First-principles data

When orthorhombic Hf2 N5 Ta1 Ti2 [Imm2, orthorhombic] is calculated with HSE06, the calculated band gap is 0.0 eV. We ran HSE06 on monoclinic Lu1 O7 Si2 Y1 [C2, monoclinic] and found that its calculated band gap is 6.6 eV. We ran LDA on NbW2ReSe8 [Pmm2] and found that its calculated band gap is 0.7 eV. When tetragonal Bi1 O2 Tb2 [I4/mmm, tetragonal] (biaxial ε∥ = -1.5%, (100) plane) is calculated with WC, the calculated band gap is 0.0 eV. When tetragonal Hf1 O4 Sn1 [P4/mmm, tetragonal] is calculated with HSE06@PBE, the calculated band gap is 2.4 eV. We ran vdW-DF-C09 on ZrTi3O8 [Cm] (-3% biaxial strain in the (010) plane) and found that its calculated band gap is 2.2 eV. When rutile MgF2 (fixed FeF2 cell) is calculated with r2SCAN, the calculated band gap is 7.4 eV. In the lab, unstrained MgF2 (P42/mnm) shows a band gap of 12.4 eV (reflectance). When orthorhombic ordered Si0.75Ge0.25O2 [Pmmm, orthorhombic] ([100] axis strained by +1.5%, remaining dimensions unchanged) is calculated with PBEsol, the calculated band gap is 3.6 eV. When cubic Li2 O1 [Fm-3m, cubic] (biaxially strained by +3.6% in the (110) plane, cell otherwise fixed) is calculated with PBE+D3, the calculated band gap is 4.7 eV. When unstrained Li2 O1 (Fm-3m) is measured, the band gap is 8.0 eV (single crystal). We ran PBEsol on orthorhombic ordered SrHf0.5Zr0.5O3 [Pmna, orthorhombic] and found that its calculated band gap is 3.6 eV. We ran PBEsol0 on trigonal As2 In6 P3 Sb1 [P31m, trigonal] (biaxial ε∥ = -2%, (0001) plane) and found that its calculated band gap is 1.0 eV. When rhombohedral ordered NaCl0.8Br0.2 [R-3m, rhombohedral] is calculated with HSE06, the calculated band gap is 5.6 eV. When monoclinic Nb1 O5 Ta1 [Pm, monoclinic] is calculated with PBE, the calculated band gap is 1.7 eV. We ran HSE06@PBE on rhombohedral Li9 N1 P2 [R-3m, rhombohedral] (biaxially strained by +3% in the (10-10) plane, cell otherwise fixed) and found that its calculated band gap is 1.7 eV. When HfPtS4 [P2/m] (-1% biaxial strain in the (100) plane) is calculated with GW (G0W0@PBE) (remark: doubtful: the step to a band edge, which was taken from another method's bands, may not hold here), the calculated band gap is 1.4 eV. When hexagonal Na1 P1 Sn1 [P63mc, hexagonal] (biaxial ε∥ = +1%, (10-10) plane) is calculated with RPBE, the calculated band gap is 0.6 eV. In experiments on unstrained Na1 P1 Sn1 (P63mc), the band gap is 0.95 eV (powder, diffuse reflectance). We ran r2SCAN on trigonal Au1 Ga1 Se2 [P-3m1, trigonal] and found that its calculated band gap is 0.0 eV. When trigonal Al1 Cu1 Te2 [P3m1, trigonal] (at 6 GPa) is calculated with LDA, the calculated band gap is 0.0 eV. Experiment gives Al1 Cu1 Te2 (I-42d) at ambient pressure a band gap of 2.06 eV (approximate). When AuAg2Cu2In7 [P2] (-3% biaxial strain in the (001) plane) is calculated with WC, the calculated band gap is 0.0 eV. We ran PBE+D2 on InGaAl2Sb4 [P3m1] (-3% biaxial strain in the (0001) plane, other dimensions held) and found that its calculated band gap is 0.2 eV. When cubic NaTaO3 (biaxial ε∥ = +1%, (001) plane) is calculated with LDA, the calculated band gap is 2.2 eV. Experiment gives unstrained NaTaO3 (orthorhombic perovskite, Pnma) a band gap of 4.0 eV. We ran HSE06@PBE on orthorhombic ordered In0.5Ga0.25Al0.25N [Fmm2, orthorhombic] and found that its calculated band gap is 1.7 eV. When an ultrathin sheet of ordered HfS0.5Se1.5 is calculated with HSEsol, the calculated band gap is 1.4 eV. We ran LDA on HfZrMo2Si2 [Pmc21] (+0.8% biaxial strain in the (001) plane) and found that its calculated band gap is 0.0 eV. We ran PBEsol on tetragonal Ag1 Ga2 Li1 S4 [I-42m, tetragonal] (biaxial ε∥ = +1.2%, (001) plane) and found that its calculated band gap is 1.4 eV. When Cd3SeTe2 [P3m1] is calculated with r2SCAN, the calculated band gap is 0.7 eV. When monoclinic ordered Sn0.25Ge0.75Se [Pm, monoclinic] (uniaxial [100] strain of -1%) is calculated with r2SCAN, the calculated band gap is 0.7 eV. When tetragonal O6 Pb2 Sn1 Ti1 [P4/mmm, tetragonal] is calculated with HSE06, the calculated band gap is 3.1 eV. When rhombohedral Bi1 Li1 O3 [R-3c, rhombohedral] is calculated with HSE06@PBE, the calculated band gap is 1.5 eV. When Bi1 Li1 O3 (Pccn) is measured, the optical gap is 1.7 eV (diffuse reflectance). We ran PBEsol on cubic Ag3 Sn1 [Pm-3m, cubic] and found that its calculated band gap is 0.0 eV. Measurements on Ag3 Sn1 (Pmmn) find a band gap of 0 eV (a metal, no gap). When orthorhombic Ni1 Rb2 Te2 [Immm, orthorhombic] (uniaxial [010] strain of -2%) is calculated with PBE0, the calculated band gap is 1.9 eV. We ran LDA on CaHf2O5 [Cmcm] (-1.5% biaxial strain in the (001) plane) and found that its calculated band gap is 4.9 eV.